Within PBE0, w-indium mononitride is found to have a calculated E_g^dir of 1.393 eV. When it is measured, the band gap is 0.7 eV (photoluminescence). BaSrHf2O6 in Fm-3m was studied in LDA, where its formation energy from the elements equals -3.8 eV atom⁻¹. Within GGA-PBE, CuGaO2 in R3m (at 1.5 GPa) is found to have an average DOS within approximately ±0.2 eV of the Fermi level of 0.378 states/eV per atom and a Fermi velocity averaged over the Fermi surface of 1.721 10⁵ m/s. Within RPBE, zinc metal in P6/mmm is found to have a calculated E_gap of 0.0 eV. In experiments on Zn (P63/mmc), the band gap is 0 eV (a metal, no gap). Hg6S5Se in P3m1 was studied in PET-MAD-S 1.6 (machine-learned potential), where its single-crystal elastic constant C44 equals 10.34 GPa, its ν (Hill average) equals 0.389, its speed of sound (longitudinal, polycrystalline) equals 3.041 km/s, its polycrystalline shear wave velocity equals 1.295 km/s and its Debye temperature Θ_D from the average sound velocity equals 145.7 K. Within GGA-PBE, CaPbTi2O6 in P4mm (at 2.5 GPa) is found to have a static ε_r of 78. When Ca0.50Pb0.50TiO3 (alloy) is measured, the static permittivity is 525 (298 K, approximate, ~80 nm thick polycrystalline film). Within GGA-PBE, Pb2SbNbO6 in Amm2 (+2.4% biaxial strain in the (001) plane) is found to have an electron band mass of 0.67 m0. Within MACE-MPA-0 (machine-learned potential), Fe5Co4Pd in P4/mmm is found to have a G_H of 81.31 GPa, a Young's modulus E in the Hill approximation of 213.7 GPa, a single-crystal elastic constant C11 of 264.5 GPa, a single-crystal elastic constant C12 of 138.8 GPa, a single-crystal elastic constant C13 of 170.1 GPa and a single-crystal elastic constant C33 of 236.7 GPa. Within LAK, GeZrO4 in Cmmm (remark: doubtful: it includes the strain energy of another functional's geometry) is found to have a structural energy difference relative to the P-4m2 form of -176.0 meV/atom. ordered VSi0.5Ge1.5 in Amm2 was studied in RPBE, where its formation energy from the elements equals -0.1 eV atom⁻¹. Within MACE-MPA-0 (machine-learned potential), indium(II) sulfide in P6_3mc is found to have a volume of 28 Å3/atom. As measured, InS (Pnnm) has a volume of 23.29 Å³/atom (diffraction). InAl2BAs4 in P3m1 was studied in GGA-PBEsol, where its average DOS within approximately ±0.2 eV of the Fermi level equals 0.044 states/eV per atom.